Computed values

| formula | symmetry | system | theory | remark | average volume per atom [Å^3/atom] | measured |
|---|---|---|---|---|---|---|
| antiperovskite Sr3NSb | Pm-3m, No. 221 | - | N12 | - | 27 | - |
| hexagonal Co5Mg | P-62m, No. 189 | - | HSE06 hybrid DFT | doubtful | 13 | - |
| tetragonal VTiN | P4/nmm, No. 129 | - | vdW-DF3-opt2 | - | 11 | - |
| tetragonal ZnCd2MgSe4 | P-42m, No. 111 | - | r2SCAN meta-GGA | - | 27 | - |
| hexagonal PbZr3 | P63/mmc, No. 194 | - | PET-OMAD-S (machine-learned potential) | - | 22 | - |
| L10 PtV | - | uniaxially strained by -2% along [001] | r2SCAN meta-GGA | - | 14 | unstrained PtV (P4/mmm): volume 14.08 Å³/atom (diffraction) |
| tetragonal Ag2PdY3 | P4/mmm, No. 123 | - | r2SCAN-L | - | 23 | - |
| Ca4Sn2SeS7 | Pm | - | r2SCAN meta-GGA | - | 23 | - |
| Sr2CaGaN3 | P4/mmm | - | PET-OMat-S (machine-learned potential) | - | 19 | - |
| hexagonal TiAlSiN | P63mc, No. 186 | - | DFT (PBEsol) | - | 12 | - |
| monoclinic Cs5H3F2 | C2/m, No. 12 | - | DFT (PBEsol) | - | 29 | - |
| tetragonal Au2MgCa | P4/mmm, No. 123 | - | r2SCAN meta-GGA | - | 21 | - |
| tetragonal gamma-lithium aluminum oxide | - | - | r2SCAN+D3(BJ)-ATM | - | 10 | volume 10.52 Å³/atom (diffraction) |
| monoclinic SnGeSi2O8 | C2/m, No. 12 | - | LAK | - | 9 | - |
| orthorhombic ScZrY2P2 | Immm, No. 71 | - | WC | - | 20 | - |
| Al3B2Sb5 | R3m | - | DFT-LDA | - | 24 | - |